First-principles data

Hf2SnSe6 (space group #71) by GGA-PBE -> E_form -0.70 eV atom⁻¹
In4SbAs3 (space group P-43m) by PET-MAD-S 1.6 (machine-learned potential) -> E_form -0.32 eV atom⁻¹
LiRuP (space group #189) by r²SCAN (remark: doubtful: it includes the strain energy of another functional's geometry) -> E_form -0.67 eV atom⁻¹
RuPtGeSi (space group #99) by revTPSS (remark: doubtful: it includes the strain energy of another functional's geometry) -> E_form -0.40 eV atom⁻¹
IrPt2NiSi4 (space group Pm) by MACE-MPA-0 (machine-learned potential) -> E_form -0.66 eV atom⁻¹
ordered Sn0.5Ge0.125Si0.375 (space group #25) by rSCAN -> E_form 0.14 eV atom⁻¹
zinc-blende GaSb (space group #216) by revTPSS -> E_form -0.10 eV atom⁻¹ [experiment: formation enthalpy -41.9 kJ/mol, or -0.217 eV per atom]
ZrNbO4 (space group #115) by LDA (remark: doubtful: it includes the strain energy of another functional's geometry) -> E_form -3.28 eV atom⁻¹
Cu2PtV2O7 (space group Imma) by PBE+U -> E_form -1.59 eV atom⁻¹
wurtz-stannite Cu2ZnSiS4 by PET-OMat-S (machine-learned potential) -> E_form -0.56 eV atom⁻¹
Al3B5As8 (space group #25) by rev-vdW-DF2 -> E_form 0.43 eV atom⁻¹
ordered In0.125Ga0.625Al0.25As (space group #8) by PET-MAD-S 1.6 (machine-learned potential) -> E_form -0.46 eV atom⁻¹
TiNbGeSi3 (space group C222) by PET-OMat-S (machine-learned potential) -> E_form -0.49 eV atom⁻¹
RuMoN2 (space group #164) by MACE-MPA-0 (machine-learned potential) -> E_form 0.10 eV atom⁻¹
NbSiO4 (space group #3) by BLYP -> E_form -2.56 eV atom⁻¹
Ru2PtNi (space group P3m1) by PW91 (remark: doubtful: it includes the strain energy of another functional's geometry) -> E_form 0.03 eV atom⁻¹
NaNbN2 (space group R-3m) by PET-OMat-S (machine-learned potential) -> E_form -0.77 eV atom⁻¹
ordered Mo0.5W0.5S2, 2D sheet by MACE-MPA-0 (machine-learned potential) -> E_form -0.86 eV atom⁻¹
KScZr2O6 (space group Pmm2) by GGA-PBE -> E_form -3.05 eV atom⁻¹
HfRuB (space group P-62m) by GGA-PBE (remark: doubtful: it includes the strain energy of another functional's geometry) -> E_form -0.73 eV atom⁻¹
Sc3AlO6 (space group R3) by MACE-MPA-0 (machine-learned potential) -> E_form -3.51 eV atom⁻¹
Sn2Si4CGe5 (space group #1) by GGA-PBE (remark: doubtful: it relaxed to a cell whose proportions differ from the given one's by over 8%) -> E_form 0.18 eV atom⁻¹
ZrV2IrSi4 (space group #6) by LDA (remark: doubtful: it includes the strain energy of another functional's geometry) -> E_form -0.50 eV atom⁻¹
ordered SnS0.5Se0.5 (space group #166), R-3m configuration, 38% heteroatomic pairs by GGA-PBEsol -> E_form -0.45 eV atom⁻¹